Calculated properties

Formula & Space group & Case & Method & Result & measured \\
\hline
3C-SiC & - & - & B3LYP & formation energy from the elements -0.21 eV/atom & formation enthalpy -66.9 kJ/mol (cubic, 298 K) \\
type-a KCuF$_3$ & - & - & revTPSS & spin moment per Cu atom 0.66 μB & ordered moment 0.49 μB (for Cu, neutron diffraction) \\
B2 MgAg & Pm-3m & - & LDA & volume per atom 16.9 A^3/atom & volume 16.85 Å³/atom (diffraction) \\
Hf3Ge2 & P4/mbm & - & r2SCAN & formation energy from the elements -0.77 eV/atom & - \\
monoclinic Ce1 Cl1 O4 W1 & Pc & cell and ions relaxed in r2SCAN+U & r2SCANh & computed band gap 1.98 eV & - \\
CaCu5-type LaNi$_5$ & - & - & r2SCAN0 & volume per atom 14.7 A^3/atom & volume 14.42 Å³/atom (diffraction) \\
NiO & Fm-3m & - & AM05 & compressional wave velocity v$_p$ 6.67 km s⁻¹; v$_T$ 3.19 km s⁻¹; θ$_{Debye}$ 510 K & longitudinal speed of sound 6.6 km/s (293 K), transverse speed of sound 3.68 km/s (293 K), Debye temperature 595 K (single crystal, calorimetric, low-temperature specific heat) \\
Na2Ti2Sb2O & I4/mmm & - & vdW-DF-cx & total magnetic moment per atom 0.00 μB/atom & - \\